DFT results

1. AsHg₂I (space group #160), (112̄0) surface plane, 6.8 Å film: LDA E_vac − E_VBM 5.68 eV
2. CaCsTe₃Y (space group #63): r2SCAN+rVV10 calculated largest E_g near the Fermi energy 1.804 eV, calculated gap between the highest occupied and lowest unoccupied levels 1.804 eV
3. tantalum digermanide (TaGe₂) (space group #153): rev-vdW-DF2 average DOS within approximately ±0.4 eV of the Fermi level 0.319 states/eV per atom
4. Ta2O5 (space group Cmmm), (010) surface, 6.5 Å film: LDA calculated band gap E_g 1.86 eV; vs observed: bulk Ta2O5 (Amm2): band gap = 4.0 eV (powder, diffuse reflectance)
5. AuSi₃Sr (space group #107), (1 0 0) surface plane, 6.6 Å film: BLYP (remark: doubtful: it includes the strain energy of another functional's geometry) surface energy per unit area 0.32 J/m2
6. SnSb2Te4 (space group R-3m), neutral Te-on-Sn antisite, 28-atom cell, from the pure elements: PET-OMat-S (machine-learned potential) (remark: doubtful: it includes the strain energy of another functional's geometry) ΔE_f 1.31 eV
7. C14 Cr₂Ta, (101̄0) surface plane, 12.6 Å film: PBE (remark: doubtful) workfunction 4.13 eV
8. HfSeTe (space group P3m1), As substituting for Se, 1 in 9: MACE-MPA-0 (machine-learned potential) (remark: doubtful: it includes the strain energy of another functional's geometry) substitution energy E_sub 1.62 eV